Computed values

SevenNet-0 (machine-learned potential) gives a neutral F vacancy in rhombohedral ScF3 (space group #167) (32-atom cell, F-rich) (remark: doubtful) a formation energy of 5.6 eV. PBEsol predicts that a neutral O vacancy (site 3 of 5) in triclinic Mg1 O10 V4 (space group #2) (30-atom cell, from the pure elements) has a formation energy of 4.8 eV. optPBE-vdW predicts that a substitutional Ba impurity at the La site in tetragonal Al1 Ga4 La2 Pt3 (space group #115) (1 in 8) has a density of states within about 0.4 eV of the Fermi level of 0.572 states/eV per atom. LDA predicts that a (100) film of Ca3Mg2Al7 (about 14 Å thick (on the ordered crystal's own axes)) (remark: doubtful: a label or description may not fit the structure that was computed) has a density of states within about 0.2 eV of the Fermi level of 0.436 states/eV per atom. mBEEF gives orthorhombic C1 Nb2 (space group #60) a density of states within about 0.4 eV of the Fermi level of 0.502 states/eV per atom. rVV10 gives a freestanding sheet of rhombohedral Ge1 I2 (space group #166) (1 layer) a hole mass (harmonic mean over directions) of 0.886 m_e. PBEsol gives orthorhombic Ru1 V3 (001) (space group #63) (4.2 Å film) a surface energy of 3.0 J/m2. r2SCAN+D4 predicts that monoclinic F5 K4 Rb1 (110) (space group #12) (10.8 Å film) has a calculated band gap of 5.1 eV. r²SCAN predicts that a substitutional Mn impurity at the Co site in tetragonal Co1 Ru1 Y2 (space group #123) (1 in 8) has a spin polarisation near the Fermi level of -28.88 % and a largest spin moment on one atom of 3.991 μB. r²SCAN gives tetragonal C1 Hf3 N2 Nb1 (space group #107) a formation energy of -1.3 eV/atom. PBEsol+D3(BJ) gives orthorhombic K1 Na2 P1 (100) (space group #59) (14.7 Å film) an ionization energy of 2.7 eV. HSE06 gives monoclinic O2 S1 Sc6 Zr3 (space group #12) a volume of 19 Å³/atom. r²SCAN gives a substitutional La impurity at the Ba site (9-fold site) in orthorhombic Ba1 Ge2 (space group #62) (1 in 16) a lattice constant a of 9.081 Å, a lattice constant b of 6.816 Å, a lattice constant c of 11.65 Å, a mean distance from the doped site to its 9 nearest neighbours of 3.374 Å and a change in volume per atom of -1.868 %. r²SCAN gives a neutral As vacancy (site 4 of 4) in trigonal Al1 As4 In5 P2 (space group #156) (48-atom cell) (remark: doubtful: the moment doesn't fit the electron count, so bands are partly filled on this k-mesh) a net spin moment of the cell of 0.556 μB and a largest spin moment on one atom of 0.054 μB. PBEsol predicts that a slab model of the (10-10) surface of Ge1 Nb3 Si2 Ti3 (about 12 Å thick (on the ordered crystal's own axes)) has a work function of 4.2 eV. r²SCAN gives Sn substituting for Ta in CuAl2-type Ta2Ni (space group I4/mcm) (1 in 16) a lattice constant a of 6.193 Å, a lattice constant c of 4.860 Å, a mean distance from the doped site to its 15 nearest neighbours of 3.017 Å and a change in volume per atom of 0.470 %. HSE06 gives orthorhombic Cr1 Hf1 N4 V1 Zr1 (space group #25) a formation energy of -1.4 eV/atom. LDA gives a substitutional Mn impurity at the Ti site (14-fold site) in orthorhombic C1 Si1 Ti3 (space group #63) (1 in 18) a density of states within about 0.4 eV of the Fermi level of 0.632 states/eV per atom, a spin polarisation near the Fermi level of 2.64 %, a net spin moment of the cell of 1.679 μB and a largest spin moment on one atom of 2.215 μB. r²SCAN predicts that rhombohedral Ag1 Au1 Pt2 Sc4 (space group #166) has a lattice constant a of 4.711 Å, a lattice constant c of 23.18 Å, a density of 9.779 g/cm³, a mean distance to the nearest neighbour of 2.854 Å and a shortest distance between two atoms of 2.826 Å. LDA gives orthorhombic In1 N8 Sc7 (space group #47) a calculated gap between filled and empty levels of 0.167 eV. GAM gives tetragonal Au2 In1 (101) (space group #140) (6.8 Å film) (remark: doubtful: it includes the strain energy of another functional's geometry) a surface energy of 0.3 J/m2. PET-OMAD-S (machine-learned potential) predicts that tetragonal As2 Ba1 Li2 (space group #139) has a volume of 21 Å³/atom. r²SCAN predicts that Hf2Zr3Ti5Zn10 (space group I4mm) has a density of 7.593 g/cm³, a mean distance to the nearest neighbour of 2.762 Å, a lattice constant a of 4.543 Å, a lattice constant c of 32.30 Å, a mean distance from Zr to its 8 nearest neighbours of 2.796 Å and a mean distance from Ti to its 8 nearest neighbours of 2.762 Å. PBEsol gives trigonal Ag1 Al6 Cu2 Ni1 (11-20) (space group #156) (4.1 Å film) a density of states within about 0.2 eV of the Fermi level of 0.351 states/eV per atom. r²SCAN gives orthorhombic Ba2 Ca1 O12 Pb1 Ti4 (space group #42) a volume of 13 Å³/atom. HSE12s predicts that the (110) surface of Fe2CoPd3 (space group P4/mmm) (5.6 Å film) (remark: doubtful: the cells may be in different spin or electronic states, so their differences needn't come from the stated change) has a work function of 4.3 eV. LDA predicts that a freestanding sheet of Sb3 Se4 (remark: doubtful) has a work function of 4.8 eV. DD-r2SCANH+SOC gives cubic Bi4 Cu3 La3 (space group #220) a calculated widest gap near the Fermi level of 0.429 eV and a calculated gap between filled and empty levels of 0.429 eV. PET-MAD-S 1.6 (machine-learned potential) gives Y6ZnSe5 (space group C2/m) a volume of 25 Å³/atom. In experiments on CuInS2 (I-42d), the formation enthalpy is -221.7 kJ/mol. r2SCAN+SOC predicts that CuAu-ordered CuInS2 has a formation energy of -0.7 eV/atom. r²SCAN predicts that a substitutional Cd impurity at the Li site in tetragonal Li2 Se4 Sn1 Sr1 (space group #121) (1 in 8) has a lattice constant a of 7.076 Å, a lattice constant c of 8.355 Å, a mean distance from the doped site to its 4 nearest neighbours of 2.674 Å and a change in volume per atom of 1.700 %. mBEEF predicts that tetragonal In1 Pt1 Rh1 Sc1 (space group #119) has a density of states within about 0.2 eV of the Fermi level of 0.269 states/eV per atom and a mean Fermi velocity of 7.543 10⁵ m/s.